Boltzmann equation in the hybrid HSE06, with Sb's mass set to 74.9 predicts that GaAlSb2 (P-4m2) (temperature: 300, grain: 20, mass of: Sb, mass: 74.9) has a mean lattice thermal conductivity in grains of 20 nm at 300 K by the Boltzmann equation in HSE06, with one element's mass changed of 4.54 W/(m K).
r²SCAN+rVV10 gives ZnSnSb2 (I-42d) a net moment of 0.0 μB per atom.
r2SCAN gives CoHoGe (#62) a density of 9.47 g/cm³, an energy above competing phases of 10 meV/atom and a states at Fermi level of 0.84 per eV per atom.
HSE06 predicts that Al2Ag2TeSe3 (#5) has a theoretical band gap of 2.2 eV.
r²SCAN+rVV10 gives Cd3MgTe4 (#38) a theoretical band gap of 1.5 eV.
r2SCAN gives CaAl2Si6O16 (P1) a share of the positive part of the expansion at 300 K that modes with a negative Grüneisen parameter cancel, by r2SCAN of 23 % and a mean linear thermal expansion at 300 K in the full quasi-harmonic approximation by r2SCAN of 7.5 10⁻⁶/K.
AMSET without the carriers' screening of phonons (r²SCAN's bands fitted to HSE06's, with spin-orbit coupling) predicts that HgMgTe2 (#160) has a Seebeck coefficient with 10¹⁹ electrons per cm³ at 900 K by AMSET of -151 μV/K, a rate at which polar phonons scatter electrons in the pure crystal at 900 K of 108.2 per ps and a share of polar phonons in the pure crystal's scattering of electrons at 900 K of 95 %.
r²SCAN, from the optical spectrum gives TiHf3C4 (#166) a plasma energy of the free electrons of 3.70 eV.
r2SCAN predicts that Bi2GaBa (#63) has a mean ε2 of the transitions between bands from 800 to 2500 nm of 16.3, a mean absorption of a small sphere in water from 700 to 1350 nm of 8.8 μm² per μm³ and a mean absorption of a small sphere in water from 400 to 700 nm of 17.0 μm² per μm³.
HSE06 gives Hg2CuBSe4 (#82) (temperature: 300) a lattice thermal conductivity in its best direction at 300 K by the Boltzmann equation in HSE06 of 0.84 W/(m K), a mean lattice thermal conductivity with one isotope of each element at 300 K by the Boltzmann equation in HSE06 of 0.85 W/(m K), a share of the heat-carrying phonons' scattering that is by four-phonon collisions at 300 K by the Boltzmann equation in HSE06 of 22.7 %, a free path beyond which half of the heat is carried at 300 K by the Boltzmann equation in HSE06 of 33.8 nm, a lattice thermal conductivity along a at 300 K by the Boltzmann equation in HSE06 of 0.84 W/(m K) and a lattice thermal conductivity along b at 300 K by the Boltzmann equation in HSE06 of 0.84 W/(m K).
anisotropic Eliashberg theory in r²SCAN gives Al2ScGe (#139) a superconducting temperature by anisotropic Eliashberg theory in r2SCAN, with any correction for spin-orbit coupling of 0.0 K.
linear response in r²SCAN predicts that In2S (#166) has an electron-phonon coupling λ of 0.96.
r²SCAN+rVV10 predicts that Ti2Sc2O7 (#12) has a volume of 13 Å³ per atom.
r²SCAN+U gives α-MnMoO4-type VCrO4 (#12) a free path beyond which half of the heat is carried at 300 K by the Boltzmann equation in r2SCAN+U of 63.3 nm and a share of the heat-carrying phonons' scattering that is by four-phonon collisions at 300 K by the Boltzmann equation in r2SCAN+U of 14.1 %.
r²SCAN+rVV10 gives Cs2In4O7 (P-31m) an energy of formation of -1.8 eV per atom.
r2SCAN gives Ta5N6 (#193) a volume of 11 Å³ per atom. Experiment gives it a volume of 10.92 Å³/atom (diffraction).